{"formula": "Ba2SiOS3", "sg": "P21/m", "xc": "DFT (PBE)", "average volume per atom [Å3/atom]": 25}
{"formula": "monoclinic La2O(CN2)2", "sg": "C2/c", "xc": "r2SCAN+rVV10", "average volume per atom [Å3/atom]": 14, "observed": "volume 13.86 Å³/atom (diffraction)"}
{"formula": "NiZn2Ga2", "sg": "Pn-3m", "xc": "DFT (r2SCAN)", "magnetic moment [Bohr magnetons per atom]": 0.0}
{"formula": "orthorhombic LiLa4NiO8", "sg": "Cmmm", "case": "double counting: following, kelvin: 600", "xc": "PBEsol+DMFT at 600 K, paramagnetic", "calculated energy gap of the paramagnetic state from dynamical mean-field theory [eV]": 1.5, "maximum persistent local magnetic moment along one axis in the paramagnetic state (DMFT) [μB]": 1.0, "maximum root-mean-square z component of the instantaneous local moment in DMFT [μB]": 1.32}
{"formula": "Fr2PbF4", "sg": "Fd-3m", "xc": "DFT (r2SCAN)", "magnetic moment [Bohr magnetons per atom]": 0.0}
{"formula": "LaMgSi2", "sg": "I41/amd", "xc": "DFT (PBE)", "calculated band gap [eV]": 0.0}
{"formula": "orthorhombic CaLuRu2B4", "sg": "Pmn21", "xc": "DFT (r2SCAN)", "magnetic moment [Bohr magnetons per atom]": 0.0}
{"formula": "B1 ZnO", "xc": "r2SCANh", "magnetic moment [Bohr magnetons per atom]": 0.0, "observed": "ZnO (P63mc): saturation moment per atom 0.0045 μB (298 K, defect-induced, 480 nm sputtered oxygen-tuned film; thicker films diamagnetic, SQUID magnetometry)"}
{"formula": "Li4Ca2CuN3", "sg": "Cmmm", "xc": "hybrid DFT (HSE06)", "magnetic moment [Bohr magnetons per atom]": 0.0}
{"formula": "orthorhombic FeSbO4", "sg": "Pnc2", "xc": "hybrid DFT (HSE06)", "calculated band gap [eV]": 3.5}
{"formula": "trigonal Ti5Zn4B10", "sg": "P3m1", "xc": "DFT (PBE)", "ΔH_f [eV atom⁻¹]": -0.7}
{"formula": "cubic Li3As", "sg": "Fm-3m", "xc": "r2SCANh", "calculated minimum direct energy gap [eV]": 3.58, "theoretical density [g/cm3]": 2.80, "energy relative to competing phases [meV per atom]": 30, "observed": "Li3As (P63/mmc): density 2.45 g/cm³ (X-ray density)"}